Calculated properties

- cubic diamond (C): LDA (remark: without LO-TO splitting) highest phonon wavenumber at q = 0 (without LO–TO splitting) 1332 1/cm; vs experimental value: highest zone-centre phonon = 1332 cm⁻¹ (diamond, single crystal, Raman)
- L10 NiFe (P4/mmm), biaxial ε_∥ = -1%, (001) plane: CHGNet 0.3.0 (machine-learned potential) (remark: without LO-TO splitting) highest phonon wavenumber at q = 0 (without LO–TO splitting) 164 1/cm
- ScAg₂ (I4/mmm), under uniaxial strain of +1% in the [110] direction: PET-OMat-S (machine-learned potential) (remark: without LO-TO splitting) highest phonon wavenumber at q = 0 (without LO–TO splitting) 203 1/cm
- Ni2In3 (P-3m1), +2% biaxial strain in the (0001) plane: PET-OMat-S (machine-learned potential) (remark: without LO-TO splitting) highest phonon wavenumber at q = 0 (without LO–TO splitting) 217 1/cm
- MgSiN₂ (R3m): r²SCAN (remark: without LO-TO splitting) highest phonon wavenumber at q = 0 (without LO–TO splitting) 1066 1/cm; vs experimental value: MgSiN2 (wurtzite-derived orthorhombic, Pna21): highest zone-centre phonon = 1026 cm⁻¹ (powder, Raman)
- ZnHfP₂ (R3m), at 1 GPa: PET-MAD-S 1.6 (machine-learned potential) (remark: without LO-TO splitting) highest phonon wavenumber at q = 0 (without LO–TO splitting) 369 1/cm
- aragonite (CaCO₃): PBEsol (remark: without LO-TO splitting) highest phonon wavenumber at q = 0 (without LO–TO splitting) 1571 1/cm; vs experimental value: highest zone-centre phonon = 1575 cm⁻¹ (298 K, Raman spectroscopy)
- Fe₃Ni₂ (Fmmm): PET-OMat-S (machine-learned potential) (remark: without LO-TO splitting) highest phonon wavenumber at q = 0 (without LO–TO splitting) 302 1/cm
- NaCaLaBr₆ (P312): AM05 (remark: without LO-TO splitting) highest phonon wavenumber at q = 0 (without LO–TO splitting) 172 1/cm
- In₂GaSb₃ (Imm2): PET-MAD-S 1.6 (machine-learned potential) (remark: without LO-TO splitting) highest phonon wavenumber at q = 0 (without LO–TO splitting) 202 1/cm
- ThGa₂C (R-3m): PBEsol (remark: without LO-TO splitting) highest phonon wavenumber at q = 0 (without LO–TO splitting) 988 1/cm
- MgBr₂ (P4₂/mnm): PBEsol+D3(BJ)-ATM (remark: without LO-TO splitting) highest phonon wavenumber at q = 0 (without LO–TO splitting) 285 1/cm
- hexagonal diamond Si (P6₃/mmc): MACE-MPA-0 (machine-learned potential) (remark: without LO-TO splitting) highest phonon wavenumber at q = 0 (without LO–TO splitting) 420 1/cm; vs experimental value: highest zone-centre phonon = 516 cm⁻¹ (4-layer polytype, powder, Raman at room temperature)
- NiO (P4₂/mmc), under uniaxial strain of +2% in the [100] direction: PBE (remark: without LO-TO splitting) highest phonon wavenumber at q = 0 (without LO–TO splitting) 645 1/cm; vs experimental value: unstrained NiO (R-3m): highest zone-centre phonon = 398.6 cm⁻¹ (295 K, infrared reflectivity)
- WMoS₄, sheet, under an in-plane biaxial strain of -1%: GFN1-xTB (tight binding) (remark: without LO-TO splitting) highest phonon wavenumber at q = 0 (without LO–TO splitting) 439 1/cm
- akimotoite (MgSiO₃), under uniaxial strain of +2% in the [0001] direction: PET-OMat-S (machine-learned potential) (remark: without LO-TO splitting) highest phonon wavenumber at q = 0 (without LO–TO splitting) 747 1/cm; vs experimental value: unstrained MgSiO3 (R-3): highest zone-centre phonon = 802 cm⁻¹ (powder, 293 K, Raman spectroscopy)